DFT results

At the DFT (PBEsol) level, BaCaNi2H6 in Fm-3m shows a volume per atom of 9.7 A^3/atom.

At the HSE06 hybrid DFT level, MgNb3O8 in P1 shows a theoretical Eg (direct) of 1.15 eV.

According to r2SCAN+rVV10, Th2As3S in Pmma has a net magnetization of 0.00 μ_B/atom.

In the lab, ScAlO3 (Pnma) shows a volume of 9.30 Å³/atom (283 K, diffraction). At the r2SCAN meta-GGA level, ScAlO3 (scandium aluminate) in Cmc21 shows a volume per atom of 11.9 A^3/atom.

According to r2SCAN meta-GGA, Fe7Si6 in R-3 (remark: the magnetic order is undecided) has a net magnetization of 0.17 μ_B/atom.

At the HSE06 hybrid DFT level, ZnAu2SnS4 in C2/m shows a theoretical Eg (direct) of 1.36 eV.

According to r2SCAN+rVV10, the (011) facet of TlNbSe3 in Cmc21 has a specific surface energy of 0.34 J/m2.

At the r2SCAN meta-GGA level, Li2Si2O5 in Imm2 shows an incompressibility of 73 GPa.